## GeBi2Se2Te2 in R-3m, No. 166, (10-11) facet, 10.7 Å thin film
PBEsol results
γ_surf: 0.28 J/m^2

## L11 CoPt, (11-20) facet, 5.3 Å thin film
PBEsol results
γ_surf: 2.37 J/m^2

## FeNiSi2 in Pmn2_1, No. 31, (0 1 0) facet, 10.6 Å thin film
PBEsol results
remark: doubtful
WF: 4.98 eV

## Sc2PCl3 in P4/mmm, No. 123, substitutional Pb on the Sc site, site fraction 1/8
PBEsol results
substitutional energy: 4.35 eV

## InGaSe3 in R3m, No. 160, sheet, 1-layer-thick film
PBE+D4 results
remark: doubtful
CBM depth below vacuum: 5.66 eV

## ZnSe, (110) film, ~8 Å thick
revPBE results
computed Eg: 2.05 eV

## ZnAl in R-3m, No. 166
WC results
remark: doubtful: it includes the strain energy of another functional's geometry
E_form: 0.02 eV per atom

## InGaSSe in P3m1, sheet, 1 layer
PET-OMat-S+D3(BJ) (machine-learned potential) results
cleavage energy: 0.29 J/m^2

## ordered Zr0.5Ti0.5O2 in I-4m2, No. 119, (1 0 0) facet, 3.9 Å thin film
HSE06 results
computed Eg: 5.26 eV
measured: bulk Zr0.5Ti0.5O2 (alloy, Pbcn): band gap = 3.65 eV (diffuse reflectance at room temperature)

## ordered Ga0.5Al0.5P in Pmc2_1, No. 26
PBEsol results
a: 3.851 Å
length of lattice vector b: 6.659 Å
unit-cell parameter c: 6.332 Å
mass density: 3.245 g/cm³
mean NN distance: 2.358 Å
separation of the closest pair of atoms: 2.355 Å

## ordered AlAs0.5Sb0.5 in P3m1, No. 156, (11-20) facet, 4.2 Å thin film
PBE results
CBM depth below vacuum: 3.73 eV

## ordered W0.2Mo0.8 in I4/m, No. 87
LDA results
electronic DOS in a window of about ±0.2 eV centered on the Fermi energy: 0.570 states/eV per atom

## Li3Ag in Fm-3m, No. 225, (1 1 0) facet, 9.1 Å thin film
AM05 results
γ_surf: 0.71 J/m^2

## rock-salt TiN in Fm-3m, neutral N vacancy, 32-atom cell
PBEsol results
remark: doubtful: the result may have an error that comes from the set-up or the analysis
electronic DOS in a window of about ±0.4 eV centered on the Fermi energy: 0.428 states/eV per atom

## ZnSiS3 in Cc, (010) surface, 22.2 Å film
PBE results
computed smallest direct gap: 2.098 eV

## InGa5Te6 in Cm, No. 8, sheet, 2-layer stack
PBE+D3(BJ) results
mean NN distance: 2.592 Å
vertical height h between the lowest and highest atoms: 13.15 Å
average interlayer spacing: 7.448 Å

## ordered InSe0.5S0.5 in P-6m2, No. 187, substitutional Sb on the Se site, site fraction 1/8
LDA results
computed HOMO-LUMO gap: 0.000 eV

## MnFeNi in P3m1, No. 156, (11-20) facet, 6.1 Å thin film
vdW-DF-C09 results
remark: doubtful
electronic DOS in a window of about ±0.2 eV centered on the Fermi energy: 1.606 states/eV per atom

## ordered Hf0.5Ti0.5Se2, sheet
PBE results
a: 3.661 Å
length of lattice vector b: 6.339 Å
vertical height h between the lowest and highest atoms: 3.167 Å

## AgAl4 in P-6m2, Sn substituting for Al (site 3 of 5), 1 in 32
PBEsol results
electronic DOS in a window of about ±0.4 eV centered on the Fermi energy: 0.384 states/eV per atom

## Ga2AlP2As in Cm, No. 8, neutral Al interstitial, 36-atom simulation cell, with respect to the elemental phases
PBEsol results
E_form: 3.44 eV

## ordered PbSn2S1.5Se1.5 in Pm, No. 6, neutral Se vacancy (site 3 of 3), supercell size: 24 atoms
AM05 results
computed HOMO-LUMO gap: 0.000 eV

## GaAl4As3Sb2 in R3m
PET-OMat-S (machine-learned potential) results
lowest zone-center optical phonon frequency (negative if imaginary): 38.47 cm-1

## Nb4CN in P21/m
r²SCAN results
a: 4.919 Å
length of lattice vector b: 3.127 Å
unit-cell parameter c: 10.84 Å
mass density: 7.917 g/cm³
mean NN distance: 2.177 Å
conventional unit-cell parameter β: 90.09 °

## Sn4Ge8Se3STe8 in P3m1, No. 156
PET-MAD-S 1.6 (machine-learned potential) results
average volume per atom: 28.1 A^3/atom

## ordered In0.5Ga0.5As0.5Sb0.5 in P3m1, No. 156, (11-20) facet, 10.7 Å thin film
B3LYP results
computed Eg: 1.67 eV

## wurtzite CdS, (11-20) facet, 10.5 Å thin film
PBE+D3 results
CBM depth below vacuum: 4.34 eV
measured: CdS (P63mc): electron affinity = 4.5 eV

## SnGeSi4 in Cm, No. 8, (0 1 0) facet, slab thickness 4.0 Å, H-passivated
WC results
CBM depth below vacuum: 2.97 eV

## RuPdNiSi6 in I4mm, No. 107, (1 0 0) facet, 3.9 Å thin film
PBEsol results
remark: doubtful: it includes the strain energy of another functional's geometry
γ_surf: 1.44 J/m^2

## CrSiTe3 in R-3, No. 148, sheet, 2-layer stack
r2SCAN+rVV10 results
electron band mass: 0.35 m_0

## rutile GeO2, (0 0 1) facet, 7.3 Å thin film
PBE+D3(BJ) results
CBM depth below vacuum: 6.60 eV

## MgIn2TiN4 in P-6m2, No. 187, (11-20) facet, 3.5 Å thin film
PBE results
valence band maximum below the vacuum level: 4.13 eV